Calculated properties

ordered Ti2BiSb2.5As0.5 in Amm2 by DFT (LDA) → density of states within about 0.4 eV of the Fermi level 0.477 states/eV per atom
Al5CoMo in P4/mmm by DFT-r2SCAN → net magnetic moment 0.16 μB/atom
KCa2InCl6 in R3 by PET-MAD-S 1.6 (machine-learned potential) → volume 29.9 Å³/atom
InZnCuSe3 in Cm by DFT (LDA) → shear modulus (Hill average) 26.28 GPa, Young's modulus (Hill average) 69.94 GPa, Poisson's ratio (Hill average) 0.330, longitudinal speed of sound in a polycrystal 4.238 km/s, transverse speed of sound in a polycrystal 2.133 km/s, elastic Debye temperature 250.3 K; vs experiment: InZnCuSe3 (alloy, F-43m): Debye temperature 223 K (calorimetric, fit of Cp/T against T² below 6 K)
NiSrSi in P4/nmm, +1% biaxial strain in the (001) plane, other dimensions held by DFT-r2SCAN → mean distance to the nearest neighbour 2.600 Å, shortest distance from Sr to its first shell of neighbours 3.230 Å, longest distance from Sr to its first shell of neighbours 3.298 Å
kesterite SnZnAgCuS4 by PET-OMAD-S (machine-learned potential) → volume 20.8 Å³/atom
InIr2Sr2Si in P4mm by DFT-PBEsol → density of states within about 0.2 eV of the Fermi level 0.488 states/eV per atom, shear modulus (Hill average) 37.54 GPa, Young's modulus (Hill average) 91.37 GPa, elastic constant C11 149.4 GPa, elastic constant C12 45.96 GPa, elastic constant C13 26.65 GPa
Sc2ZnGeN4 in I-4, +2.4% biaxial strain in the (110) plane, other dimensions held by DFT-PBEsol (remark: without LO-TO splitting) → highest zone-center phonon frequency 645 cm-1